ordered Zr0.25Ti1.75N (space group #38), -3% strain along [001], no Poisson relaxation by GGA-PBEsol -> calculated bandgap energy 0.00 eV
tetragonal lead(II) titanate (space group #99) by GW (G0W0@PBE) -> calculated bandgap energy 3.24 eV
ordered Sn0.5Si0.5O2 (space group #5), pressure: 4.5 GPa by PBE0@PBE -> calculated bandgap energy 5.29 eV
Mo3HfN4 (space group #164), applied [1-100]–[0001] shear of +6.75% by GGA-PBE -> calculated bandgap energy 0.00 eV
CSiO4 (space group #109), uniaxially strained by +2.4% along [110] by r²SCAN -> calculated bandgap energy 5.77 eV
ordered Ca0.5Sr0.5TiO3 (space group #225) by GGA-PBEsol -> calculated bandgap energy 1.87 eV
TiNb2Ta2C5 (space group #8) by GGA-PBE -> calculated bandgap energy 0.00 eV
Al2InPAs2 (space group #119), pressure: 0.5 GPa by HSE06@PBE -> calculated bandgap energy 2.02 eV
laitakarite (Bi4Se3) by LDA (VWN) -> calculated bandgap energy 0.00 eV
Sb2SeTe2 (space group #160) by DFT-LDA -> calculated bandgap energy 0.23 eV; vs measured: Sb2SeTe2 (R-3m): band gap = 0.34 eV (296 K, optical transmission)
Ga2InSc3N6 (space group #156), -1.2% (0001) biaxial strain by DFT-LDA -> calculated bandgap energy 0.90 eV
KLiH2Te2 (space group Pm), +1.6% uniaxial strain along [001] by HSE06@PBE -> calculated bandgap energy 3.13 eV